Simulation summary

Sn4SbAs2 (Fmm2) by DFT-PBEsol → lattice parameter a 8.207 Å, lattice constant b 8.242 Å, c-axis length 12.22 Å, mass per unit volume 5.999 g/cm3, mean nearest-neighbor separation 2.736 Å
C5H10N2O6 (P21), at 4 GPa by r2SCAN+D3(BJ) → lattice parameter a 5.974 Å, lattice constant b 6.549 Å, c-axis length 8.811 Å, mass per unit volume 1.875 g/cm3, mean nearest-neighbor separation 1.088 Å, smallest first-neighbour distance of oxygen 0.996 Å [measured: C5H10N2O6 (P21): a = 6.641, b = 6.916, c = 9.05 Å (80 K, X-ray diffraction, on the paper's own axes)]
PdRu6Sn4 (#156), under an applied pressure of 9 GPa by DFT-PBEsol → lattice parameter a 4.335 Å, c-axis length 10.69 Å, mass per unit volume 11.34 g/cm3, mean nearest-neighbor separation 2.580 Å, smallest first-neighbour distance of tin 2.519 Å, maximum distance from Sn to its first-shell neighbors 2.991 Å
Bi2Eu2OYb2 (#139), biaxially strained by +1.5% in the (001) plane by DFT-PBEsol → lattice parameter a 4.731 Å, c-axis length 16.39 Å, mass per unit volume 9.815 g/cm3, mean nearest-neighbor separation 2.699 Å, smallest first-neighbour distance of bismuth 3.258 Å, maximum distance from Bi to its first-shell neighbors 3.369 Å
CO2 (P42/mnm), at 2 GPa by HSE06+D3 → lattice parameter a 4.091 Å, c-axis length 4.611 Å, mass per unit volume 1.894 g/cm3, mean nearest-neighbor separation 1.161 Å, smallest first-neighbour distance of oxygen 1.161 Å, maximum distance from O to its first-shell neighbors 1.161 Å [measured: CO2 (solid, Pa-3) at ambient pressure: density 1.627 g/cm³ (143 K)]
C2H6Br2SSe (#14), under an applied pressure of 0.5 GPa by r2SCAN+D3(BJ) → lattice parameter a 6.480 Å, lattice constant b 6.887 Å, c-axis length 15.80 Å, mass per unit volume 2.893 g/cm3, mean nearest-neighbor separation 1.496 Å, smallest first-neighbour distance of carbon 1.085 Å [measured: C2H6Br2SSe (P21/c): a = 6.518, b = 6.895, c = 16.17 Å (single crystal, 100 K, single-crystal X-ray diffraction, on the paper's own axes)]
Al8Au2PdY4Zn (#8), -3% uniaxial deformation along [001] by DFT-r2SCAN → lattice parameter a 8.764 Å, lattice constant b 13.69 Å, c-axis length 5.412 Å, mass per unit volume 6.277 g/cm3, mean nearest-neighbor separation 2.692 Å, smallest first-neighbour distance of zinc 2.686 Å
MgMnSe2 (#123), under an applied pressure of 2.5 GPa by DFT-PBEsol (remark: not the ground state) → lattice parameter a 3.744 Å, c-axis length 15.99 Å, mass per unit volume 5.270 g/cm3, mean nearest-neighbor separation 2.631 Å, smallest first-neighbour distance of manganese 2.611 Å, maximum distance from Mn to its first-shell neighbors 2.653 Å